First-principles data

NaAgSe (sodium silver selenide) [#129]
functional: DFT (LDA)
lowest zone-center optical phonon frequency (negative if imaginary): 55.20 cm⁻¹

monoclinic zirconium dioxide [#14]
functional: r2SCAN+rVV10
calculated minimum vertical band gap: 4.193 eV
measured: smallest direct gap 5.3 eV (monoclinic, electron energy loss spectroscopy)

SnGe$_9$ (tin germanide) [#160], uniaxially strained by -1.2% along [1$\bar{1}$00]
functional: GFN1-xTB (tight binding)
remark: doubtful: the k-mesh, or the interpolation on it, may be too coarse
density of states N(E) averaged over approximately E$_F$ ± 0.2 eV: 0.058 states/eV per atom

AlSc$_4$N$_5$ (aluminum scandium nitride) [#87]
functional: PET-OMat-S (machine-learned potential)
remark: without LO-TO splitting
highest phonon wavenumber at q = 0 (without LO–TO splitting): 583 cm⁻¹

anatase-type tin dioxide
functional: DFT-PBE
remark: doubtful: it includes the strain energy of another functional's geometry
total-energy difference E − E_C2221: -294.6 meV per atom

ScB$_2$N$_3$ [#156]
functional: DFT (LDA)
calculated minimum vertical band gap: 1.249 eV

Ru$_2$GeSi [#4], uniaxially strained by -0.8% along [010]
functional: MACE-MPA-0 (machine-learned potential)
total energy per atom referenced to zero strain: 0.498 meV per atom
tension-positive uniaxial stress: -1.447 GPa

bismuth scandate (BiScO$_3$) [#160]
functional: MACE-MPA-0 (machine-learned potential)
total-energy difference E − E_R3c: 27.76 meV per atom